Simulation summary

| crystal | symmetry | system | theory | remark | result | observed |
|---|---|---|---|---|---|---|
| Al₂Ir | P4/mmm | - | PET-OMat-S (machine-learned potential) | - | volume per atom 17.3 Å³/atom | - |
| CuPt-ordered In₀.₅Ga₀.₅Sb | - | - | DFT (PBE) | - | density of states at the Fermi energy 0.018 states/eV per atom | - |
| CuAu-ordered GaP₀.₅As₀.₅ | P-4m2 | -1% biaxial strain in the (100) plane | DFT (PBE) | - | E_strain 2.282 meV atom⁻¹; direction-averaged in-plane stress σ_ip (positive for tension) -1.595 GPa | - |
| Ru₂Co₃Ni₃ | P4mm | - | MACE-MPA-0 (machine-learned potential) | - | bulk modulus 218 GPa | - |
| Mn₂CrCo | Pmm2 | - | MEAM (force field) | - | volume per atom 11.8 Å³/atom | - |
| Ti₅Mo₂C₃N₄ | Imm2 | +1.5% biaxial strain in the (100) plane | PET-OMAD-S (machine-learned potential) | - | E_strain 7.210 meV atom⁻¹; direction-averaged in-plane stress σ_ip (positive for tension) 7.793 GPa | - |
| vacancy-ordered double perovskite Cs₂PtBr₆ | - | - | WC | - | volume per atom 31.3 Å³/atom | - |
| Mg3Ag13 | P4mm | - | DFT (PBEsol) | - | formation energy -0.13 eV per atom | - |
| SiO₂ | C2 | -2% uniaxial strain along [010] | non-SCC DFTB (tight binding) | - | volume per atom 16.1 Å³/atom | unstrained SiO2 (P3221): volume 12.56 Å³/atom (diffraction) |
| K2NaAlF6 | Fm-3m | -2.25% biaxial strain in the (111) plane | DFT (PBEsol) | - | theoretical bandgap energy 7.19 eV | - |
| MnCo₇ | Pmm2 | - | DFT (LDA) | doubtful | theoretical bandgap energy 0.00 eV | - |
| CoNi₃Ge₂Si₂ | Pm | - | DFT (PBEsol) | - | volume per atom 12.3 Å³/atom | - |
| TiWO₅ | Pc | on the lattice of HfWO5 | DFT (PBE) | - | mean nearest-neighbor separation 1.810 Å; average nearest-neighbor distance at the 5-coordinate Ti site 2.024 Å | - |
| ordered Ta₀.₂₅Nb₀.₇₅N | Pmm2 | +1.5% uniaxial strain along [010] | DFT (PBE) | doubtful | harmonic mean of the directional hole effective masses 0.214 m_e | - |
| FeCoNi | I4mm | - | MACE-MPA-0 (machine-learned potential) | - | formation energy -0.01 eV per atom | - |
| wurtzite ZnO | P63mc | +0.75% biaxial strain in the (0001) plane | DFT (PBEsol) | - | E_strain 0.530 meV atom⁻¹; direction-averaged in-plane stress σ_ip (positive for tension) 1.607 GPa | - |
| Ba₃SnTi₂O₉ | P4/mmm | at 15 GPa | WC | - | m_e* 0.57 m_e | - |
| ordered Cd₀.₂₅Zn₀.₇₅Te | Cm | - | revPBE | - | theoretical E_g (direct) 1.158 eV | - |
| rutile SnO₂ | - | +2.4% shear strain between [100] and [001] | AM05 | - | E_strain 1.770 meV atom⁻¹; stress in shear 1.854 GPa | - |
| In₃GaAl₂N₆ | P3m1 | P3m1 order with 25% unlike pairs | PET-OMat-S (machine-learned potential) | - | volume per atom 13.5 Å³/atom | - |
| Pb₅C₄Ge | P3m1 | - | rVV10 | - | ρ 8.614 g cm⁻³; mean nearest-neighbor separation 2.393 Å; cell parameter a 3.898 Å; unit-cell edge length c 16.95 Å; mean first-shell distance ⟨R⟩ for the Pb site 2.368 Å | - |
| Al₃B₅N₈ | Cm | - | GLLB-SC | - | m_e* 0.43 m_e | - |
| CdSnO₃ | R32 | -3% biaxial strain in the (0001) plane | DFT (PBEsol) | - | volume per atom 12.5 Å³/atom | - |
| Bi₂Te₃ | - | two-dimensional structure, -1% biaxial strain in its plane | DFT (PBE) | - | ionization potential (IP) 5.39 eV | - |
| Pb2TiRuO6 | Pmm2 | - | DFT (PBE) | - | density of states within about 0.2 eV of the Fermi energy 0.362 states/eV per atom; spin polarization near the Fermi level 21.43 %; highest spin magnetic moment among all atomic sites 0.523 Bohr magnetons | - |
| ordered Sn₀.₂Si₀.₈C | I-4 | - | DFT (PBEsol) | - | lowest zone-centre optic mode frequency (negative when imaginary) 224.6 cm^-1; relative permittivity ε_r (electronic contribution, averaged over directions) 7.801; polarization-averaged long-wavelength refractive index 2.793; double refraction (n_e − n_o) 0.014 | - |
| GaAsP₂Se₆ | P2₁ | - | DFT (LDA) | - | m_e* 0.64 m_e | - |
| ordered In₀.₂₅Al₀.₇₅N | P3m1 | -3.6% uniaxial strain along [0001], other dimensions held | DFT (PBEsol) | - | E_strain 16.76 meV atom⁻¹; uniaxial tensile stress (negative in compression) -12.60 GPa | - |
| AlRhCo₂ | R-3m | - | DFT (PBEsol) | - | volume per atom 11.9 Å³/atom | - |
| BAlN2 | Cm | - | DFT (PBEsol) | - | formation energy -1.10 eV per atom | - |
| 2H-AlP | - | at 0.5 GPa | DFT (PBEsol) | - | volume per atom 20.4 Å³/atom | - |
| In4Ga4SSe7 | Pm | -2.4% uniaxial strain along [010] | r²SCAN+D3(BJ) | - | harmonic mean of the directional hole effective masses 0.297 m_e; E_strain 3.825 meV atom⁻¹; uniaxial tensile stress (negative in compression) -1.915 GPa | - |